Sr3Sn2O7 (Cmcm): calculated and measured properties

### Volume
| source | value | notes |
|---|---|---|
| SevenNet-0 (machine-learned potential) | 14.72 Å³/atom | calculated |
| r2SCANh | 14.07 Å³/atom | calculated |
| rigid-ion Morse (force field) | 14.37 Å³/atom | calculated |
| r2SCAN+rVV10 | 14.07 Å³/atom | calculated |
| HSE | 14.13 Å³/atom | calculated |
| r²SCAN | 14.2 Å³/atom | calculated |
| MACE-MPA-0 (machine-learned potential) | 14.67 Å³/atom | calculated |
| GGA-PBEsol | 14.13 Å³/atom | calculated |
| experiment | 14.12 Å³/atom | diffraction |